First-principles data

GGA-PBE predicts that ScPb2TaO6 (#38) (remark: doubtful: it includes the strain energy of another functional's geometry) has a formation energy per atom of -2.42 eV/atom.

PET-OMat-S (machine-learned potential) predicts that CdSnSeTe (Pmm2) has an incompressibility of 24 GPa.

GGA-PBE predicts that Pb2TiSnO6 (#123) (P4/mmm order with 33% unlike pairs) has a mean atomic volume of 13.3 Å^3/atom.

SCAN predicts that AgMo7 (#229) has a density of states within about 0.2 eV of the Fermi energy of 0.809 states/eV per atom.

PBE+D4 predicts that Al3P2As (Imm2) has a mean atomic volume of 21.1 Å^3/atom.

Experimentally, SrTiO3 (Pm-3m) has a volume of 11.85 Å³/atom (diffraction). rigid-ion Morse (force field) predicts that SrTiO3 (P63/mmc) has a mean atomic volume of 12.6 Å^3/atom.

PBE+D3 gives B2NP (#35) a computed direct band gap of 0.950 eV.

HSE06@PBE predicts that ordered GeS0.25Se0.5Te0.25 (#6) has a computed direct band gap of 1.051 eV.